Cd3SSeTe [Imm2] | TPSS | hole mass (harmonic mean over directions) 0.207 m_e
BaSrHf2O6 [Fm-3m], at 7.5 GPa | MACE-MPA-0 (machine-learned potential) | volume 14 Å³/atom
siderite (FeCO3) [R-3c], -2% biaxial strain in the (11-20) plane | DFT-PBEsol | magnetic moment 0.8 μB/atom
Ge2Ga2Te5 [P-3m1] | rev-vdW-DF2 | formation energy -0.1 eV/atom
rutile PtO2 | optB86b-vdW | density of states at the Fermi level 0.501 states/eV per atom
Bi2SSeTe, ultrathin sheet, ε_biax = -1.5% in plane | DFT-PBEsol (remark: doubtful) | electron affinity 4.5 eV
Ti2CN [P3m1] | SCAN | density of states within about 0.4 eV of the Fermi level 0.296 states/eV per atom
rhombohedral perovskite KNbO3 | DFT-PBEsol | formation energy -2.6 eV/atom [experimental value: KNbO3 (orthorhombic perovskite, Amm2): formation enthalpy = -1336 kJ/mol (powder, 298 K, oxide melt solution calorimetry with thermochemical cycle)]